Within DFT-PBEsol, SnSi5C6 (space group Cm, #8) (+0.75% uniaxial strain parallel to [001]) is found to have a computed bandgap of 1.78 eV. Within DFT-HSE06, PbTiO2Se (space group P4/mmm, #123) (remark: doubtful: the step to a band edge, which was taken from another method's bands, may not hold here) is found to have a computed bandgap of 0.50 eV. Within SevenNet-l3i5 (machine-learned potential), HfRu2TiO8 (space group P4mm, #99) (remark: without LO-TO splitting) is found to have a highest phonon wavenumber at q = 0 (without LO–TO splitting) of 681 cm-1. Within GW (G0W0@PBE), GaAlN2 (space group P3m1) (+1.6% biaxial strain in the (0001) plane) is found to have a computed direct band gap of 4.045 eV. Within DFT-PBE, an atomically thin sheet of WSSe (remark: doubtful) is found to have an IP of 5.78 eV. K2Y2S3O (space group Pm) was studied in DFT-r2SCAN, where its hole effective mass m_h* harmonically averaged over directions equals 0.712 m₀. Within PBE+U, NaFeTiF6 (space group P321, #150) is found to have a V/N of 12.9 Å³/atom. Within DFT-PBE, YSc2GaN4 (space group R3m) (on the lattice of YSc2InN4) is found to have a computed bandgap of 0.68 eV. ZrWN2 (space group P-6m2, #187) was studied in MS2 (remark: doubtful: it includes the strain energy of another functional's geometry), where its formation energy per atom equals -0.76 eV/atom. Within PET-OMat-S (machine-learned potential), PdNi3GeSi3 (space group Pm, #6) (+1% uniaxial strain parallel to [010]) is found to have a V/N of 13.3 Å³/atom. 9R elemental lithium (space group R-3m, #166) was studied in MEAM (force field), where its elastic tensor component C44 equals 4.25 GPa, its ν_VRH equals 0.323, its v_L (polycrystal) equals 6.182 km s⁻¹, its isotropic aggregate V_S equals 3.160 km s⁻¹ and its Debye temperature from elastic wave velocities equals 380.5 K. Experiment gives Li (Im-3m) a Poisson's ratio of 0.346 (Voigt-Reuss-Hill average of measured elastic constants), a longitudinal speed of sound of 6000 m/s and a transverse speed of sound of 2.8 km/s. Experiment gives Li (phase not stated) a Debye temperature of 344 K (mostly from low-temperature calorimetry). SiGe (space group Pm, #6) was studied in DFT-PBEsol, where its calculated density equals 3.933 g/cm3, its mean distance to the closest neighbouring atom equals 2.387 Å, its cell parameter a equals 6.784 Å, its cell length b equals 3.920 Å, its c-axis lattice parameter equals 9.593 Å and its β (conventional cell) equals 90.03 degrees. KSr2AsCl2 (space group P-6m2, #187) was studied in PBE+D3(BJ) (remark: without LO-TO splitting), where its highest phonon wavenumber at q = 0 (without LO–TO splitting) equals 204 cm-1. Within PET-OMat-S (machine-learned potential), TiCo6Ge3Si3 (space group P6mm) (remark: without LO-TO splitting) is found to have a highest phonon wavenumber at q = 0 (without LO–TO splitting) of 446 cm-1. Within optB88-vdW, WMoO4 (space group P-6m2, #187) (-1% equibiaxial strain in (0001)) is found to have a computed direct band gap of 1.292 eV. PbSi4C4Sn (space group P3m1, #156) was studied in PET-MAD-S 1.6 (machine-learned potential) (remark: without LO-TO splitting), where its highest phonon wavenumber at q = 0 (without LO–TO splitting) equals 889 cm-1. Ge4S2SeTe (space group Pmmm, #47) was studied in SevenNet-0 (machine-learned potential), where its V/N equals 22.9 Å³/atom. Within GW (G0W0@PBE), Sc2GaAlO6 (space group R3, #146) is found to have a computed bandgap of 6.37 eV. Within rSCAN, HfZr2O6 (space group P-3m1, #164) is found to have an effective mass of electrons of 0.95 m₀. Within DFT-PBEsol, Ga2AlN3 (space group P3m1, #156) (+2.4% uniaxial strain parallel to [0001]) is found to have a strain energy of 7.271 meV per atom and an axial stress under uniaxial loading (tensile positive) of 8.884 GPa. InAl2Sb2As (space group P3m1, #156) was studied in DFT-PBEsol, where its computed direct band gap equals 0.220 eV. Within MACE-MPA-0 (machine-learned potential), NiAu2CdZn4 (space group R-3m, #166) is found to have an elastic tensor component C11 of 155.2 GPa, an elastic tensor component C12 of 94.72 GPa, an elastic tensor component C13 of 70.74 GPa, an elastic tensor component C33 of 138.4 GPa and an elastic tensor component C44 of 7.90 GPa. Within DFT-r2SCAN, Tl2ZnHfS4 (space group C2/m, #12) is found to have a formation energy per atom of -1.05 eV/atom. Within r2SCAN+rVV10, AgInBi (space group Imm2, #44) (-2% uniaxial strain parallel to [010]) is found to have a near-Fermi-level density of states (DOS, window half-width ≈ 0.2 eV) of 0.426 states/eV per atom and a mean carrier speed at the Fermi energy of 9.659 10⁵ m/s.